Simulation summary

Al<sub>4</sub>PAs<sub>2</sub>Sb (No. 160) | DFT-LDA | atomic volume 23.4 Å^3/atom
Mg<sub>3</sub>ZnO<sub>4</sub> (No. 187) | rigid-ion Morse (force field) | atomic volume 11.2 Å^3/atom
erbium aluminate (No. 167) | r²SCAN | atomic volume 10.0 Å^3/atom
LaAuNiZn (No. 160) | DFT-LDA | atomic volume 19.1 Å^3/atom
Ga<sub>3</sub>AlNSb<sub>3</sub> (No. 6) | HISS | atomic volume 22.8 Å^3/atom
ZnGeTe<sub>2</sub> (No. 156) | DFT-LDA | atomic volume 26.4 Å^3/atom
AgCuZnGeTe<sub>4</sub> (No. 82) | r²SCAN+rVV10 | atomic volume 28.3 Å^3/atom
chlorine (No. 14), at 1.5 GPa | DFT-LDA | atomic volume 21.0 Å^3/atom; vs experiment: Cl (Cmce) at ambient pressure: volume 29.12 Å³/atom (160 K, diffraction)
Y<sub>3</sub>Fe<sub>2</sub>Zn (No. 123) | GGA-PBEsol | atomic volume 19.7 Å^3/atom
HfTiAsP (No. 186) | GGA-PBEsol | atomic volume 17.0 Å^3/atom
Y<sub>3</sub>ScS<sub>4</sub> (No. 221) | revTPSS | atomic volume 20.2 Å^3/atom
Ga7P2Bi2Sb3 (R3m) | HSE | atomic volume 27.2 Å^3/atom